{"formula": "La2RuRh3Si2P2", "sg": "C2", "xc": "DFT (PBEsol)", "atomic volume [Å3/atom]": 16.7}
{"formula": "AlB3PSb3", "sg": "#6", "xc": "DFT (PBEsol)", "atomic volume [Å3/atom]": 18.8}
{"formula": "NaMg2AlSe4", "sg": "I-42m", "xc": "MACE-MPA-0 (machine-learned potential)", "atomic volume [Å3/atom]": 27.1}
{"formula": "bcc Fe", "sg": "#229", "xc": "r2SCAN meta-GGA", "atomic volume [Å3/atom]": 11.8, "observed": "volume 11.73 Å³/atom (diffraction)"}
{"formula": "BiIn2GaS6", "sg": "P21/m", "xc": "r2SCAN+D4", "atomic volume [Å3/atom]": 23.4}
{"formula": "ordered Mg0.4Cd0.6Se0.2Te0.8", "sg": "#160", "xc": "r2SCAN meta-GGA", "atomic volume [Å3/atom]": 33.2}
{"formula": "Ti8Al2CN3O2", "sg": "#8", "xc": "MACE-MPA-0 (machine-learned potential)", "atomic volume [Å3/atom]": 11.5}
{"formula": "ordered Cd0.25Hg0.75S0.75Se0.25", "sg": "#1", "xc": "MACE-MPA-0 (machine-learned potential)", "atomic volume [Å3/atom]": 27.9}
{"formula": "LiInI4O12", "sg": "#2", "xc": "r2SCAN+D3(BJ)-ATM", "atomic volume [Å3/atom]": 15.0}
{"formula": "RuSn5Pb3", "sg": "#189", "xc": "DFT (PBEsol)", "atomic volume [Å3/atom]": 25.8}
{"formula": "NbPtPd4", "sg": "#65", "xc": "HSE06 hybrid DFT", "atomic volume [Å3/atom]": 15.2}
{"formula": "AlP3", "sg": "R-3m", "xc": "r2SCAN meta-GGA", "atomic volume [Å3/atom]": 17.1}
{"formula": "rock-salt YS", "xc": "DFT-LDA", "atomic volume [Å3/atom]": 19.9, "observed": "volume 20.65 Å³/atom (diffraction)"}
{"formula": "RbSb", "sg": "#14", "xc": "DFT (PBEsol)", "atomic volume [Å3/atom]": 41.2, "observed": "volume 41.24 Å³/atom (293 K, diffraction)"}
{"formula": "InAu2Bi", "sg": "#8", "xc": "r2SCAN meta-GGA", "atomic volume [Å3/atom]": 24.5}
{"formula": "Y3Au5", "sg": "#189", "xc": "r2SCAN meta-GGA", "atomic volume [Å3/atom]": 22.1}
{"formula": "Bi3InTe6", "sg": "#36", "xc": "DFT (PBEsol)", "atomic volume [Å3/atom]": 34.4}
{"formula": "ordered Cs0.5K0.5OsF6", "sg": "#166", "xc": "AM05", "atomic volume [Å3/atom]": 18.4}
{"formula": "ZrTi2Ni4Ge4", "sg": "#44", "xc": "r2SCAN meta-GGA", "atomic volume [Å3/atom]": 14.2}
{"formula": "Zr2Co2Al", "sg": "#12", "xc": "DFT (PBEsol)", "remark": "doubtful: it relaxed to a cell whose proportions differ from the given one's by over 8%", "atomic volume [Å3/atom]": 15.5}
{"formula": "Hf3TiIn", "sg": "#63", "xc": "PET-OMAD-S (machine-learned potential)", "atomic volume [Å3/atom]": 20.5}
{"formula": "LiGaSTe", "sg": "Cc", "xc": "DFT (PBEsol)", "atomic volume [Å3/atom]": 24.1}
{"formula": "Ti3FeIr2", "sg": "#123", "xc": "r2SCAN+rVV10", "atomic volume [Å3/atom]": 14.1}
{"formula": "BSi2As", "sg": "I-42d", "xc": "PET-MAD-S 1.6 (machine-learned potential)", "atomic volume [Å3/atom]": 16.2}
{"formula": "HfTaCrN3", "sg": "#12", "xc": "HSE06 hybrid DFT", "remark": "doubtful", "atomic volume [Å3/atom]": 10.6}
{"formula": "CdAl4SbAs2PSe", "sg": "#6", "xc": "DFT (PBEsol)", "atomic volume [Å3/atom]": 24.4}
{"formula": "Ca2TeF2", "sg": "#69", "xc": "DFT (PBEsol)", "remark": "doubtful: it relaxed to a cell whose proportions differ from the given one's by over 8%", "atomic volume [Å3/atom]": 19.1}
{"formula": "ordered Ta0.25Nb0.75Pt3", "sg": "#42", "xc": "DFT (PBEsol)", "atomic volume [Å3/atom]": 15.4}
{"formula": "Sn2PtS6", "sg": "#12", "xc": "SevenNet-0+D3(BJ) (machine-learned potential)", "atomic volume [Å3/atom]": 20.7}
{"formula": "MoW2FeS4", "sg": "#2", "xc": "DFT (PBEsol)", "atomic volume [Å3/atom]": 16.0}
{"formula": "ordered Hf0.75Zr1.25O", "sg": "#44", "xc": "DFT (PBEsol)", "atomic volume [Å3/atom]": 15.4}
{"formula": "Cd3S2Te", "sg": "#186", "xc": "HSE06 hybrid DFT", "atomic volume [Å3/atom]": 28.5}